Computed values

vdW-DF2 run on CaTa2O6 (calcium metatantalate) [C2/m, monoclinic] finished: volume = 14.7 Å³ per atom; vs experiment: CaTa2O6 (Pnma): volume 12.41 Å³/atom (diffraction)
GGA-PBEsol run on Sn3C3Si2 [P3m1, trigonal] (remark: without LO-TO splitting) finished: highest Γ-point phonon frequency = 626 cm-1